{"compound": "27R-SiC", "space_group": "R3m, #160", "system": "-1.2% biaxial strain in the (0001) plane", "method": "GFN1-xTB (tight binding)", "harmonic mean of the directional hole effective masses [mₑ]": 1.089, "experiment": "unstrained SiC (4H, P63mc): hole mass = 1 m_e (density-of-states)"}
{"compound": "CdAsTe3", "space_group": "C2/m, #12", "system": "-3% biaxial strain in the (001) plane, other dimensions held", "method": "PBE+D3(BJ)", "mean NN distance [Å]": 2.641, "d_min(As–first shell) [Å]": 2.542, "largest As–ligand distance in the first coordination shell [Å]": 2.569}
{"compound": "Nb4MoCN4", "space_group": "R3m, #160", "system": "at 7.5 GPa", "method": "PET-MAD-S 1.6 (machine-learned potential)", "average volume per atom [Å3/atom]": 11}
{"compound": "Cs2Sn2Cl3Br3", "space_group": "Cm, #8", "method": "MACE-MPA-0 (machine-learned potential)", "minimum optical phonon frequency ω_min at the Γ point (imaginary modes negative) [cm-1]": 23.38}
{"compound": "Pb2Se2VO8Cl", "space_group": "P2_1, #4", "system": "+1.5% shear strain between [010] and [100]", "method": "GGA-PBEsol", "harmonic mean of the directional hole effective masses [mₑ]": 4.036, "E_strained − E_unstrained [meV per atom]": 0.337, "stress in shear [GPa]": 0.460}
{"compound": "Pb2Ga2Te5", "space_group": "P-3m1, #164", "method": "DFT-LDA", "remark": "doubtful: it includes the strain energy of another functional's geometry", "formation enthalpy [eV/atom]": -0.1}
{"compound": "WFeCu2Sb2", "space_group": "P4mm, #99", "system": "+4.5% uniaxial strain along [110], other dimensions held", "method": "GGA-PBEsol", "mean NN distance [Å]": 2.588, "d_min(Cu–first shell) [Å]": 2.524, "largest Cu–ligand distance in the first coordination shell [Å]": 2.670}
{"compound": "h-WO3", "space_group": "P6/mmm, #191", "method": "GGA-PBE", "C33 [GPa]": 567.0, "C44 [GPa]": 58.88, "ν_VRH": 0.238, "longitudinal acoustic velocity (polycrystalline average) [km s⁻¹]": 7.244, "transverse wave speed cT in a polycrystalline solid [km s⁻¹]": 4.247, "ΘD (elastic) [K]": 563.7, "experiment": "WO3 (phase not stated): Debye temperature = 380 K (1 to 55 K, calorimetric, heat capacity)"}
{"compound": "LiCaPb2", "space_group": "F-43m", "method": "RPBE", "remark": "without LO-TO splitting", "top zone-centre optical mode [cm-1]": 186}
{"compound": "Ca2MnVO6", "space_group": "P4/mmm, #123", "method": "GGA-PBEsol", "density of states within about 0.2 eV of the Fermi energy [states/eV per atom]": 0.219, "electron spin polarization in an energy window around EF [%]": -31.94, "Hill shear modulus [GPa]": 108.3, "modulus of elasticity (Hill average) [GPa]": 271.1, "largest local magnetic moment (spin contribution) [μ_B]": 2.321}
{"compound": "Ru3AuAlB7", "space_group": "Pm, #6", "method": "PET-MAD-S 1.6 (machine-learned potential)", "average volume per atom [Å3/atom]": 10}
{"compound": "SnGeTeSe", "space_group": "Cm, #8", "method": "GGA-PBE", "average volume per atom [Å3/atom]": 28}
{"compound": "ordered Ga0.5Al1.5O3", "space_group": "R3, #146", "method": "GGA-PBEsol", "theoretical bandgap energy [eV]": 4.8, "experiment": "Ga0.5Al1.5O3 (alloy, R-3c): band gap = 7.88 eV (film, XPS energy-loss onset)"}
{"compound": "YTaO4", "space_group": "P-4m2, #115", "method": "GGA-PBE", "average volume per atom [Å3/atom]": 12, "experiment": "YTaO4 (P2/c): volume = 12.25 Å³/atom (diffraction)"}
{"compound": "Sn2GeSiO8", "space_group": "Cmmm, #65", "system": "+1.5% biaxial strain in the (001) plane", "method": "HSE", "theoretical min. direct gap [eV]": 2.671}
{"compound": "BaSrHf2O6", "space_group": "P4/mmm", "system": "+2% biaxial strain in the (001) plane, other dimensions held", "method": "GGA-PBE", "remark": "doubtful", "harmonic mean of the directional hole effective masses [mₑ]": 1.308, "E_strained − E_unstrained [meV per atom]": 13.40}
{"compound": "HfTiRu2O8", "space_group": "P2/m, #10", "system": "-1.2% uniaxial strain along [100]", "method": "GGA-PBEsol", "E_strained − E_unstrained [meV per atom]": 0.618, "longitudinal stress in uniaxial tension (+) or compression (−) [GPa]": -1.319}
{"compound": "Fe4Ni", "space_group": "Fmmm, #69", "method": "PET-OMat-S (machine-learned potential)", "remark": "without LO-TO splitting", "top zone-centre optical mode [cm-1]": 295}
{"compound": "Y2Sc2InN5", "space_group": "C2/m", "method": "GGA-PBE", "effective mass of electrons [mₑ]": 0.36}
{"compound": "Co2NiSi6", "space_group": "Cmmm, #65", "method": "GGA-PBEsol", "average volume per atom [Å3/atom]": 13}
{"compound": "ordered Ga0.75Al0.25N", "space_group": "Amm2, #38", "system": "at 1.5 GPa", "method": "GGA-PBEsol", "theoretical bandgap energy [eV]": 2.3, "experiment": "Ga0.75Al0.25N (alloy, amorphous): optical gap = 4.1 eV (film, from transmission cutoff near 300 nm, UV-visible transmission)"}
{"compound": "PbRu2SnO6", "space_group": "P4/mmm", "method": "GGA-PBE", "calculated density [g cm⁻³]": 8.241, "mean NN distance [Å]": 2.148, "unit-cell edge length a [Å]": 3.976, "lattice constant c [Å]": 7.952, "⟨dNN⟩ (Ru site, 6-fold coordination) [Å]": 1.988}
{"compound": "Ag2S", "space_group": "Fm-3m", "method": "GGA-PBE", "average volume per atom [Å3/atom]": 20, "experiment": "Ag2S (P21/c): volume = 18.93 Å³/atom (diffraction)"}
{"compound": "Nb2AlNi", "space_group": "Pmm2, #25", "system": "at 8 GPa", "method": "DFT-LDA", "total DOS at the Fermi energy [states/eV per atom]": 0.934, "avg. Fermi velocity vF [10⁵ m/s]": 2.730}
{"compound": "Cd4SeS3", "space_group": "P-43m", "method": "r²SCAN", "theoretical bandgap energy [eV]": 1.4}
{"compound": "Ge2Sc2S5", "space_group": "P-3m1, #164", "method": "PW91", "theoretical min. direct gap [eV]": 0.941}
{"compound": "Pd", "space_group": "Fm-3m", "method": "DFT-LDA", "bulk modulus B [GPa]": 228, "experiment": "bulk modulus = 187 GPa (fcc, 298 K, annealed)"}
{"compound": "Ge3N4", "space_group": "P31c, #159", "system": "+1% biaxial strain in the (0001) plane, other dimensions held", "method": "DFT-LDA", "remark": "without LO-TO splitting", "top zone-centre optical mode [cm-1]": 877, "experiment": "unstrained Ge3N4 (Fd-3m): highest zone-centre phonon = 856 cm⁻¹ (powder, Raman spectroscopy)"}
{"compound": "Ti3Nb3SnSb", "space_group": "R3, #146", "method": "PET-OMat-S (machine-learned potential)", "Hill shear modulus [GPa]": 35.78, "modulus of elasticity (Hill average) [GPa]": 98.32, "C11 [GPa]": 176.4, "C12 [GPa]": 102.8, "C13 [GPa]": 111.6, "C33 [GPa]": 163.9}
{"compound": "Rb3BrI2", "space_group": "P4/mmm, #123", "method": "PET-OMAD-S (machine-learned potential)", "C44 [GPa]": 5.44}
{"compound": "MgZnSn2O6", "space_group": "R3, #146", "system": "-2% biaxial strain in the (0001) plane", "method": "GGA-PBEsol", "lattice strain perpendicular to the (0001) planes [%]": 1.737}
{"compound": "LaYRh6Sn4", "space_group": "P6/mmm, #191", "method": "vdW-DF2", "formation enthalpy [eV/atom]": -0.4}